DFT results

Compound; Space group; System; Theory; Result; experimental value
CaMg2As2; P-3m1; -0.75% biaxial strain in the (0001) plane; DFT (PBEsol); V/N 22.7 Å³/atom; unstrained CaMg2As2 (P-3m1): volume = 23.26 Å³/atom (diffraction)
YAgO2; #194; -; DFT (LDA); V/N 15.7 Å³/atom; -
Cu2MoRu; #123; lattice fixed to that of Ti2MoRu; PBEsol+SOC; calculated bandgap energy 0.00 eV; -
ZrSiC2; #156; biaxially strained by -3% in the (0001) plane; DFT (r2SCAN); V/N 12.9 Å³/atom; -
CuRhO2; #166; lattice fixed to that of CuAlO2; DFT (PBEsol); calculated Eg (direct) 1.000 eV; -
LaCu2; P6/mmm; at 2.5 GPa; optB88-vdW; calculated bandgap energy 0.00 eV; -
Sc2InAlN4; R-3m; -; DFT (PBEsol); "elastic stiffness c33 422.8 GPa; elastic stiffness c44 107.1 GPa; νH 0.257; longitudinal sound velocity vl (polycrystalline) 8.282 km s⁻¹; polycrystalline transverse sound velocity 4.738 km s⁻¹; Debye temperature (elastic) 708.2 K"; -
BeAu; Pm-3m; -; PET-OMAD-S (machine-learned potential); "longitudinal sound velocity vl (polycrystalline) 3.993 km s⁻¹; polycrystalline transverse sound velocity 1.873 km s⁻¹; Debye temperature (elastic) 269.9 K"; BeAu (B20 (FeSi type), P213): Debye temperature = 295 K (calorimetric, low-temperature heat capacity)
C15 CaIr2; -; -; DFT (r2SCAN); "electronic DOS in a window of about ±0.2 eV centered on the Fermi energy 0.890 states/eV per atom; free-carrier plasma energy averaged over all directions 3.679 eV; ρ × λ (directional average) 12.20 10⁻¹⁶ Ω m²"; -
columbium; -; -; DFT (r2SCAN); V/N 18.0 Å³/atom; volume = 17.98 Å³/atom (diffraction)
defect chalcopyrite zinc aluminum selenide; -; -; DFT (PBEsol); "elastic stiffness c44 36.30 GPa; largest normal-mode wavenumber at the simulation cell's Brillouin-zone center 373.0 cm⁻¹; νH 0.249; longitudinal sound velocity vl (polycrystalline) 4.191 km s⁻¹; polycrystalline transverse sound velocity 2.421 km s⁻¹; Debye temperature (elastic) 279.1 K"; -
B2NAs; #115; biaxially strained by +1% in the (100) plane; DFT (PBEsol); bulk modulus B0 193 GPa; -